* Cd3SbCl3 [#6]: GGA-PBEsol bulk modulus 12 GPa
* Rb3NaH4Po4 [#44]: LDA computed band gap 0.00 eV
* WAgNi4 [#216]: r²SCAN+rVV10 volume 12.0 Å³ per atom
* Nb2CP2 [#12]: vdW-DF-cx density of states within about 0.2 eV of the Fermi level 0.330 states/eV per atom
* MnCo4Tl2In [#47]: GGA-PBEsol volume 14.3 Å³ per atom
* YAgSe2 [P2/m], on the lattice of YAgS2: HSE computed band gap 1.59 eV
* CaAl2Ge2O8 [P-3]: r²SCAN+D3(BJ)-ATM (remark: doubtful) hole mass (harmonic mean over directions) 5.135 m_e
* SiC [#44], 8 GPa: PET-MAD-S 1.6 (machine-learned potential) (remark: without LO-TO splitting) highest zone-center phonon 939 cm⁻¹; vs experiment: SiC (3-layer polytype, F-43m) at ambient pressure: highest zone-centre phonon 795 cm⁻¹ (Raman)